Calculated properties

compound, symmetry, case, theory, remark, formation energy [eV/atom], measured
tetragonal PbSn2Sr, "P4/mmm, no. 123", -, WC, -, -0.48, -
MoAlB MAB phase, Cmcm, -, PET-OMAD-S (machine-learned potential), -, -0.48, "formation enthalpy = -132 kJ/mol (layered orthorhombic MoAlB, ceramic, 298 K, thermal analysis and calorimetry with literature data for MoB and Al)"
orthorhombic Sn8AuPd, "C222, no. 21", -, PBEsol, -, -0.21, -
orthorhombic Al2CuCo, "Pmc21, no. 26", -, PBE, -, -0.32, -
Ta2WMo, Immm, -, SevenNet-0 (machine-learned potential), -, -0.17, -
rhombohedral ordered InTe0.5Se0.5, "R3m, no. 160", "isolated sheet, 1 layer", LDA, -, -0.35, -
hexagonal MoPI, "P63mc, no. 186", "isolated sheet, 1 layer", r²SCAN, doubtful: it includes the strain energy of another functional's geometry, 0.09, -
monoclinic CuCo, "C2/m, no. 12", -, PET-OMat-S (machine-learned potential), -, 0.17, -
triclinic Li8SeS3O16, "P1, no. 1", -, PBE, doubtful: it includes the strain energy of another functional's geometry, -1.64, -
delta′-dititanium nitride, -, -, PBEsol, -, -1.45, "Ti2N (P42/mnm): formation enthalpy = -397.4 kJ/mol, or -1.373 eV/atom (handbook value quoted as experimental)"
AlB3N4, P-43m, -, LDA, -, -1.32, -
trigonal Si2CGe, "P3m1, no. 156", -, r²SCAN, -, 0.32, -